First-principles data

formula & symmetry & case & method & remark & result & lab value \\
\hline
IrPt4 & I4/m & (001) surface, 5.9 Å film & DFT-PBE & - & vacuum work function 5.65 eV & - \\
triclinic ScGaGeSiO7 & P1, #1 & - & DFT-r2SCAN & - & Debye temperature from elastic constants 569.7 K & - \\
InGaAl2S6 & Cm & - & DFT-PBEsol & - & ΔH_mix relative to GaAlS3 (Cm) and InAlS3 (Cm) -15.23 meV/atom & - \\
molybdite (molybdic anhydride) & - & freestanding sheet, 1 layer & HSE06@PBE & - & theoretical lowest direct bandgap 4.148 eV & MoO3 (orthorhombic alpha-MoO3, Pnma): smallest direct gap 3.2 eV (nanostructure, diffuse reflectance spectroscopy) \\
rhombohedral Rb2O6IBr & R3m, #160 & - & r2SCAN+D4 & - & low-frequency dielectric constant 6.5 & - \\
GaAlO3 & R3m & sheet, 2 layers & PBE+D3(BJ) & - & energy of cleavage 0.96 J/m2 & - \\
orthorhombic ditantalum pentoxide & Pbam, #55 & neutral oxygen monovacancy (V_O) (site 3 of 3), 28-atom cell & DFT-r2SCAN & - & theoretical largest gap near EF 2.344 eV; theoretical electronic gap between occupied and empty levels 1.299 eV & undoped Ta2O5 (phase not stated): band gap 3.9 eV \\
rhombohedral NiFe & R-3m, #166 & (11-20) slab, 6.3 Å film & DFT-PBE & - & surface energy 2.22 J/m2 & - \\
Ru8CuAl7 & I4/mmm & - & DFT-PBEsol & - & near-Fermi-level density of states (DOS, window half-width ≈ 0.4 eV) 0.810 states/eV per atom & - \\
Fe3CoB4 & Amm2 & neutral Fe vacancy (site 1 of 2), 24-atom cell & DFT-PBEsol & - & near-Fermi-level density of states (DOS, window half-width ≈ 0.4 eV) 0.673 states/eV per atom; spin polarization ratio near the Fermi energy -29.34 %; total spin magnetic moment of the cell 6.59 Bohr magnetons; maximum site-projected spin moment 1.008 Bohr magnetons & - \\
NaCl-type stannous selenide & - & (110) slab, 10.6 Å film & DFT-r2SCAN & - & vacuum work function 4.09 eV & SnSe (Pnma): work function 3.9 eV \\
orthorhombic AlInGaPSb2 & C222_1, #20 & (110) slab, 17.2 Å film & PBE0@PBE & - & valence band maximum below the vacuum level 5.04 eV & - \\
tetragonal lithium metagallate & I4_1/amd, #141 & (001) slab, 8.5 Å film & DFT-PBEsol & - & average nearest-neighbor distance 1.974 Å; slab thickness between the outermost nuclei 6.821 Å; shortest nearest-neighbor distance 1.913 Å & - \\
tetragonal NaZnAs & P4/nmm, #129 & tellurium-for-arsenic substitution (Te_As), under +2.25% of biaxial strain in the (001) plane, 25% Te & DFT-PBEsol & - & lattice constant a 4.217 Å; c 7.139 Å; average nearest-neighbor distance at the 4-coordinate dopant site 2.805 Å; relative change in volume per atom 2.855 % & - \\
MgHf2N3I & P4/mmm & (110) surface, 4.5 Å film & DFT (LDA) & - & E_vac − E_CBM 3.92 eV & - \\
rhombohedral Cd2AsI & R3m, #160 & (11-20) slab, 6.7 Å film & DFT-PBEsol & - & E_vac − E_CBM 3.88 eV & - \\
SrLa & P-6m2 & (11-20) surface, 3.9 Å film & DFT-PBE & doubtful: it includes the strain energy of another functional's geometry & surface energy 0.57 J/m2 & - \\
tetragonal MgZnO2 & P4/mmm, #123 & - & RPBE & - & cell volume per atom 10.3 Å3/atom & - \\
tetragonal anhydrous lithium hydroxide & P4/nmm, #129 & freestanding sheet, 1 layer & SevenNet-l3i5+D3(BJ) (machine-learned potential) & - & formation energy -1.53 eV/atom & - \\
K4NaCl5 & C2/m & neutral Li interstitial, 30-atom cell, from the pure elements & DFT-PBE & doubtful: it includes the strain energy of another functional's geometry & defect formation energy 1.89 eV & - \\
monoclinic Cd4ZnS5 & Cm, #8 & - & DFT-PBEsol & - & formation energy -0.67 eV/atom & - \\
14H-cadmium diiodide & P3m1, #156 & freestanding sheet, 2 layers & PET-OMat-S+D3(BJ) (machine-learned potential) & - & energy of cleavage 0.22 J/m2 & - \\
rutile germanium(IV) oxide & P4_2/mnm, #136 & (100) slab, 8.9 Å film & PBE+D3 & - & E_vac − E_CBM 6.26 eV & - \\
Zn4ZrP2As2 & P4/mmm & - & DFT (LDA) & - & K0 91 GPa & - \\
hcp Cd & P63/mmc & (0001) surface, 22.6 Å film & DFT-PBEsol & - & average nearest-neighbor distance 2.939 Å; slab thickness between the outermost nuclei 19.68 Å; shortest nearest-neighbor distance 2.939 Å & - \\
cubic InAl3As4 & P-43m, #215 & - & DFT-PBE & - & lattice constant a 5.839 Å & - \\
orthorhombic TiNbO4 & Cmmm, #65 & (010) slab, 13.6 Å film & vdW-DF-C09 & - & vacuum work function 4.41 eV & - \\
tetragonal Au2Pb & I4_1/amd, #141 & - & DFT-PBE & - & cell volume per atom 22.4 Å3/atom & Au2Pb (Fd-3m): volume 20.75 Å³/atom (diffraction) \\
tetragonal TiZrCN & P4/mmm, #123 & - & DFT (LDA) & doubtful: it includes the strain energy of another functional's geometry & formation energy -1.45 eV/atom & - \\
hexagonal HfZrFe4 & P-6m2, #187 & - & DFT-r2SCAN & - & near-Fermi-level density of states (DOS, window half-width ≈ 0.4 eV) 0.520 states/eV per atom; spin polarization ratio near the Fermi energy -1.71 %; maximum site-projected spin moment 2.420 Bohr magnetons & - \\
monoclinic BNT & C2/m, #12 & - & DFT-PBE & - & lattice constant a 10.91 Å; lattice constant b 5.461 Å; c 5.697 Å; ρ 4.463 g/cm3; average nearest-neighbor distance 1.953 Å; angle β between the conventional lattice vectors a and c 111.8 deg & Na0.5Bi0.5TiO3 (alloy, rhombohedral perovskite, R3c): density 6.01 g/cm³ (ceramic, X-ray density, powder XRD Rietveld) \\
TiCrS4 & P2/m & - & rev-vdW-DF2 & - & formation energy -1.08 eV/atom & - \\